Ge6SSe3Te2 in No. 12, at 1.5 GPa by HSE => calculated minimum direct band gap 0.238 eV
Ge2SbScSe5 in No. 156 by PBE0 => calculated minimum direct band gap 1.609 eV
BaSrZr2O6 in P4/mmm by GGA-PBE => calculated minimum direct band gap 3.520 eV
Mg2SnSiO6 in R3, +3.6% uniaxial strain along [0001], other dimensions held by HSEsol => calculated minimum direct band gap 4.916 eV
manganese silicon nitride in No. 33, +1% biaxial strain in the (010) plane by GGA-PBEsol => calculated minimum direct band gap 1.521 eV
zinc-blende InP in F-43m by HSE => calculated minimum direct band gap 1.033 eV; vs measured: band gap 1.35 eV (sphalerite, at Γ)
GePbSe4Zn in No. 82, on the lattice of PbZnSiSe4 by HSE06@PBE => calculated minimum direct band gap 1.664 eV
Rh2O3(II)-type indium oxide by LDA (VWN) => calculated minimum direct band gap 0.675 eV; vs measured: In2O3 (Ia-3): band gap 2.93 eV (single crystal, photoelectron spectroscopy)
H3LuO3 in No. 173, +3% biaxial strain in the (11-20) plane by HSE06@PBE => calculated minimum direct band gap 5.642 eV
4H-silicon carbide in No. 186, +0.8% biaxial strain in the (0001) plane by GW (G0W0@PBE) => calculated minimum direct band gap 4.285 eV; vs measured: unstrained SiC (cubic, F-43m): smallest direct gap 6.0 eV (300 K)
GaB3N3P in Pmm2 by PBE0@PBE => calculated minimum direct band gap 3.183 eV
KLaO6Ti2 in No. 123 by DFT-LDA => calculated minimum direct band gap 1.996 eV
Y2TaPO8 in Cm by HSEsol => calculated minimum direct band gap 4.856 eV
cubic calcium titanate in No. 221, started as Pm-3m by GGA-PBE => calculated minimum direct band gap 2.349 eV; vs measured: CaTiO3 (orthorhombic perovskite, Pnma): smallest direct gap 3.5 eV (Gamma-Gamma, approximate)
Y2GaAlO6 in P-6m2, on the lattice of Sc2GaAlO6 by GGA-PBEsol => calculated minimum direct band gap 3.867 eV
lanthanum lutetium oxide in No. 156, -1.6% uniaxial strain along [0001] by WC => calculated minimum direct band gap 4.266 eV; vs measured: unstrained LaLuO3 (perovskite, Pnma): optical gap 5.6 eV
ordered Ba0.5Ca0.5HfO3 in No. 121, on the lattice of SrCaHf2O6 by GGA-PBE => calculated minimum direct band gap 4.298 eV
GeN2OSi in No. 4, +1% biaxial strain in the (100) plane by HSE06@PBE => calculated minimum direct band gap 5.270 eV
HfO4Sn in No. 65 by HSE06@PBE => calculated minimum direct band gap 4.196 eV
InN3Sc2 in No. 123, +3% uniaxial strain along [001] by GGA-PBE => calculated minimum direct band gap 0.362 eV
ordered PbHf0.5Ti0.5O3 in No. 99 by HSE => calculated minimum direct band gap 3.990 eV
alpha-quartz silica in No. 154, +1.2% uniaxial strain along [0001] by r2SCAN+D3(BJ) => calculated minimum direct band gap 6.802 eV; vs measured: unstrained SiO2 (P42/mnm): optical gap 8.75 eV (single crystal, 290 K, optical absorption threshold)
O5Sn2W in No. 12, on the lattice of Pb2WO5 by HSE06@PBE => calculated minimum direct band gap 3.710 eV
ordered In0.25Ga0.75P0.5As0.5 in No. 25, +1% biaxial strain in the (001) plane by BLYP => calculated minimum direct band gap 0.617 eV
zinc-blende GaP in F-43m, on the lattice of AlP by HSE06@PBE => calculated minimum direct band gap 2.436 eV; vs measured: unstrained GaP (F-43m): smallest direct gap 2.88 eV (0 K, optical absorption)
GaHO2, ultrathin sheet by DFT-LDA => calculated minimum direct band gap 2.770 eV
O5SnW in No. 26 by GGA-PBEsol => calculated minimum direct band gap 2.491 eV
LaNbO8Si2 in No. 119 by HSEsol => calculated minimum direct band gap 3.876 eV
litharge (lead(II) oxide), -1% biaxial strain in the (001) plane by DFT-LDA => calculated minimum direct band gap 2.088 eV; vs measured: unstrained PbO (P4/nmm): smallest direct gap 2.84 eV (300 K, optical absorption)
platinum diselenide, ultrathin sheet by HSE => calculated minimum direct band gap 2.095 eV
ordered CdS0.5Se0.5 in No. 160 by HSE06@PBE => calculated minimum direct band gap 1.394 eV
ordered BaHf0.25Zr0.25Ti0.5O3 in No. 38 by HSE => calculated minimum direct band gap 3.904 eV